{"compound": "defect chalcopyrite MnGa₂S₄", "method": "r²SCAN", "formation energy [eV atom⁻¹]": -0.92}
{"compound": "MgAl₂SiP₄", "space_group": "Pmc2₁, #26", "method": "r²SCAN", "E_compound − E_competing phases [meV atom⁻¹]": 8}
{"compound": "HgBS", "space_group": "P3̄m1, #164", "method": "r2SCAN+rVV10", "mean atomic volume [Å³ per atom]": 17.4}
{"compound": "(011̄3)-oriented ScMg₈N₂ surface", "space_group": "P3̄m1, #164", "method": "r²SCAN", "E_surf [J m⁻²]": 0.85}
{"compound": "PaAs", "space_group": "Fm-3m", "method": "r²SCAN", "smallest principal value of the plasma frequency tensor [eV]": 2.44, "largest principal value of the plasma frequency tensor [eV]": 2.44, "plasma frequency along the a axis [eV]": 2.44, "plasma frequency ωp along b [eV]": 2.44, "ωp,c [eV]": 2.44, "vF (rms) [10⁵ m/s]": 2.58}
{"compound": "Au₃Cr₇O₁₂", "space_group": "P6₃/mcm, #193", "method": "r2SCAN+U", "remark": "the magnetic order is undecided", "largest local moment [μ_B]": 2.44, "μ_0M_s [T]": 0.00, "magnetic energy difference ΔE = E_other − EFM (lowest-energy other order) [meV per magnetic atom]": -48}
{"compound": "Sc15Ru20In4Ga", "space_group": "I4/m", "system": "(110) surface", "method": "r²SCAN", "E_surf [J m⁻²]": 1.92}
{"compound": "(0001)-oriented Y₂InTe₄ surface", "space_group": "P3m1, #156", "method": "r2SCAN+rVV10", "E_surf [J m⁻²]": 0.13}
{"compound": "Sn₂O(PO₄)₂", "space_group": "Pnma, #62", "method": "r²SCAN", "formation energy [eV atom⁻¹]": -2.08}
{"compound": "AlRhO₃", "space_group": "P6₃/mmc, #194", "method": "r2SCAN, at 300 K with vibrations", "phonon-corrected volume V at 300 K from the r2SCAN meta-GGA [Å³ per atom]": 9.87}
{"compound": "Na₄Li₂GeSbS₂", "space_group": "I4/mmm, #139", "method": "r2SCAN, for the best-conducting or the mean polarisation", "photon energy for an interband contribution of 1 to the imaginary permittivity (light polarized along the best-conducting direction or polarization-averaged) [eV]": 0.40, "Epl of the lowest plasmon mode (best-conducting or average polarization) [eV]": 3.04}
{"compound": "L21 CuAuZn₂", "method": "r²SCAN", "mean atomic volume [Å³ per atom]": 14.2, "lab value": "volume = 14.26 Å³/atom (diffraction)"}
{"compound": "(100)-oriented TlS surface", "space_group": "Fm3̄m, #225", "method": "GGA-PBEsol", "E_surf [J m⁻²]": 0.25}
{"compound": "D0a Cu₃Al", "method": "r²SCAN", "net magnetization [μ_B/atom]": 0.00}
{"compound": "Ge2SbTe4", "space_group": "R-3m", "method": "rev-vdW-DF2", "net magnetization [μ_B/atom]": 0.00}
{"compound": "CaZnSnP₂", "space_group": "P6₃mc, #186", "method": "HSE", "computed bandgap [eV]": 0.62}